## In4PAs3 in Amm2
PBEsol results
unit-cell parameter a: 4.271 Å
lattice constant b: 8.546 Å
lattice parameter c: 12.07 Å
mass density: 5.392 g/cm³
mean nearest-neighbour distance: 2.595 Å

## Ga2AlAs3 in Imm2, +1.5% biaxial strain in the (001) plane
PBEsol results
unit-cell parameter a: 4.088 Å
lattice constant b: 12.25 Å
lattice parameter c: 5.597 Å
mass density: 4.635 g/cm³
mean nearest-neighbour distance: 2.473 Å
minimum first-shell coordination distance d_min of Al: 2.470 Å

## BaCoSO in Cmcm
PBE results
unit-cell parameter a: 3.974 Å
lattice constant b: 12.69 Å
lattice parameter c: 6.134 Å
mass density: 5.244 g/cm³
mean nearest-neighbour distance: 2.267 Å
minimum first-shell coordination distance d_min of Ba: 2.919 Å
experimental value: a = 3.988, b = 12.755, c = 6.107 Å (X-ray powder diffraction, on the paper's own axes)

## Sc2H3P3O9 in P63/m, -0.75% biaxial strain in the (0001) plane
PBE results
unit-cell parameter a: 8.480 Å
lattice parameter c: 7.814 Å
mass density: 2.251 g/cm³
mean nearest-neighbour distance: 1.551 Å
minimum first-shell coordination distance d_min of Sc: 2.026 Å
d_max from Sc to its first coordination shell: 2.217 Å
experimental value: unstrained Sc2H3P3O9 (P63/m): a = 8.306, c = 7.697 Å (293 K, diffraction)

## PbGeO4 in Cmmm
LDA results
unit-cell parameter a: 6.564 Å
lattice constant b: 6.684 Å
lattice parameter c: 3.127 Å
mass density: 8.322 g/cm³
mean nearest-neighbour distance: 1.931 Å

## In3P2Sb in I-4m2
PBEsol results
unit-cell parameter a: 4.311 Å
lattice parameter c: 18.25 Å
mass density: 5.172 g/cm³
mean nearest-neighbour distance: 2.609 Å
minimum first-shell coordination distance d_min of P: 2.576 Å
d_max from P to its first coordination shell: 2.579 Å

## beta-SbO2 in C2/c, +1.6% uniaxial strain along [001]
PBEsol results
unit-cell parameter a: 12.03 Å
lattice constant b: 4.845 Å
lattice parameter c: 5.483 Å
mass density: 6.591 g/cm³
mean nearest-neighbour distance: 2.008 Å
minimum first-shell coordination distance d_min of Sb: 1.990 Å
experimental value: SbO2 (C2/c): a = 12.057, b = 4.835, c = 5.384 Å (single crystal, single-crystal X-ray diffraction, on the paper's own axes); unstrained SbO2 (phase not stated): density 6.64 g/cm³ (artificial, from specific gravity)

## RuRhCo2 in Cm
PBE results
unit-cell parameter a: 9.475 Å
lattice constant b: 2.649 Å
lattice parameter c: 4.483 Å
mass density: 10.75 g/cm³
mean nearest-neighbour distance: 2.545 Å
β (conventional cell): 117.9 degrees

## L12 Ni3Fe in Pm-3m
PBE results
unit-cell parameter a: 3.543 Å
mass density: 8.656 g/cm³
mean nearest-neighbour distance: 2.506 Å
experimental value: a = 3.54 Å (L1_2)

## Bi2TeI in R-3m, -2.4% biaxial strain in the (0001) plane
PBE+D3(BJ) results
unit-cell parameter a: 4.290 Å
lattice parameter c: 54.12 Å
mass density: 7.768 g/cm³
mean nearest-neighbour distance: 3.089 Å
minimum first-shell coordination distance d_min of Bi: 3.022 Å
d_max from Bi to its first coordination shell: 3.264 Å
experimental value: unstrained Bi2TeI (R-3m): a = 4.38 Å (XRD)

## cubic Sr2CaWO6, at 2 GPa
PBEsol results
unit-cell parameter a: 8.178 Å
mass density: 6.014 g/cm³
mean nearest-neighbour distance: 2.130 Å
minimum first-shell coordination distance d_min of Sr: 2.895 Å
d_max from Sr to its first coordination shell: 2.895 Å
relative volume variation: -1.500 %

## CdInAlO4 in R3m
PBE results
unit-cell parameter a: 3.362 Å
lattice parameter c: 27.27 Å
mass density: 5.940 g/cm³
mean nearest-neighbour distance: 2.018 Å
minimum first-shell coordination distance d_min of Al: 1.857 Å
d_max from Al to its first coordination shell: 1.942 Å

## potassium tritelluride in Pnma
PBEsol results
unit-cell parameter a: 16.03 Å
lattice constant b: 10.15 Å
lattice parameter c: 4.438 Å
mass density: 4.239 g/cm³
mean nearest-neighbour distance: 3.097 Å
minimum first-shell coordination distance d_min of K: 3.469 Å
experimental value: a = 15.952, b = 10.343, c = 4.645 Å (diffraction, on the paper's own axes)

## L11 NiCu in R-3m, -3.6% biaxial strain in the (0001) plane
PBEsol results
unit-cell parameter a: 2.388 Å
lattice parameter c: 12.52 Å
mass density: 9.844 g/cm³
mean nearest-neighbour distance: 2.388 Å
minimum first-shell coordination distance d_min of Ni: 2.388 Å
d_max from Ni to its first coordination shell: 2.502 Å

## AuHgPbP2 in Cm, -1.2% uniaxial strain along [001]
PBEsol results
unit-cell parameter a: 11.32 Å
lattice constant b: 3.240 Å
lattice parameter c: 12.40 Å
mass density: 10.15 g/cm³
mean nearest-neighbour distance: 2.500 Å
minimum first-shell coordination distance d_min of Pb: 2.893 Å

## Ga3Al2InSb6 in Cm, +0.8% uniaxial strain along [100]
PBEsol results
unit-cell parameter a: 6.267 Å
lattice constant b: 16.74 Å
lattice parameter c: 6.223 Å
mass density: 6.507 g/cm³
mean nearest-neighbour distance: 2.827 Å
minimum first-shell coordination distance d_min of In: 2.972 Å